Q: What does DFT-PBEsol give for Na4SeSO8 in F222?
A: The formation enthalpy is -1.64 eV/atom.

Task: estimate the MACE-MPA-0 (machine-learned potential) result for orthorhombic Hg<sub>2</sub>SSe in Pmn2<sub>1</sub>, No. 31.
Answer: formation enthalpy -0.17 eV/atom

Q: What does DFT (r2SCAN) give for monoclinic Pt<sub>2</sub>Co<sub>2</sub>Ga<sub>3</sub>Al<sub>3</sub> in Pm, No. 6 (remark: doubtful: it includes the strain energy of another functional's geometry)?
A: The formation enthalpy is -0.56 eV/atom.

Q: What does MACE-MPA-0 (machine-learned potential) give for monoclinic Mg<sub>4</sub>ZnO<sub>5</sub> in C2/m, No. 12?
A: The formation enthalpy is -2.56 eV/atom.

Task: estimate the DFT-PBE result for rhombohedral NiHg<sub>2</sub>CdPb<sub>2</sub> in R-3m, No. 166 (remark: doubtful: it includes the strain energy of another functional's geometry).
Answer: formation enthalpy 0.12 eV/atom

Task: estimate the DFT-PBEsol result for orthorhombic NbWO<sub>4</sub> in Cmmm, No. 65.
Answer: formation enthalpy -2.26 eV/atom

Task: estimate the DFT-PBE result for cubic In<sub>3</sub>GaSb<sub>4</sub> in P-43m, No. 215.
Answer: formation enthalpy -0.12 eV/atom

Q: What does revTPSS give for Cs2TeSe2 in Cmc21 (remark: doubtful: it includes the strain energy of another functional's geometry)?
A: The formation enthalpy is -0.93 eV/atom.

Task: estimate the DFT-PBE result for B11 TiAg in P4/nmm.
Answer: formation enthalpy -0.07 eV/atom
When it is measured, the formation enthalpy is -3.199 kJ/mol (powder, direct synthesis calorimetry).

Task: estimate the SevenNet-0 (machine-learned potential) result for rhombohedral Mg<sub>3</sub>CdSnSiO<sub>8</sub> in R3m, No. 160.
Answer: formation enthalpy -2.22 eV/atom

Q: What does PET-OMat-S (machine-learned potential) give for Li4C2P3N in Amm2?
A: The formation enthalpy is -0.21 eV/atom.

Q: What does SevenNet-l3i5+D3(BJ) (machine-learned potential) give for monoclinic In<sub>6</sub>Te<sub>5</sub>S in Cm, No. 8?
A: The formation enthalpy is -0.32 eV/atom.